Calculated properties

When SrO2 (I4/mmm) is measured, the volume is 13.76 Å³/atom (diffraction). According to RPBE, strontium peroxide [I4/mmm, tetragonal] has a volume of 15.4 Å³ per atom.

Measurements on USi2 (I41/amd) find a volume of 18.14 Å³/atom (diffraction). According to r2SCAN+D4, ThSi2-type uranium disilicide has a volume of 18.5 Å³ per atom.

In experiments on MnB4 (C2/m), the volume is 7.33 Å³/atom (diffraction). According to AM05, manganese tetraboride [P2₁/c, monoclinic] has a volume of 7.0 Å³ per atom.

In the lab, ZrCl4 (P2/c) shows a volume of 27.82 Å³/atom (diffraction). At the RPBE level, zirconium tetrachloride [P2/c, monoclinic] (remark: it relaxed far from the starting structure) shows a volume of 41.3 Å³ per atom.

At the SCAN level, vanadium aluminum carbide MAX phase [P6₃/mmc, hexagonal] shows a volume of 11.7 Å³ per atom.

Experiment gives Re2O7 (P212121) a volume of 14.38 Å³/atom (diffraction). According to optB86b-vdW, Re2O7 [P212121] has a volume of 14.4 Å³ per atom.

In experiments on Sm (R-3m), the volume is 33.12 Å³/atom (diffraction). At the revTPSS level, alpha-Sm [R-3m] shows a volume of 32.5 Å³ per atom.

According to r2SCAN meta-GGA, β-B₂HfO₅ has a volume of 8.5 Å³ per atom.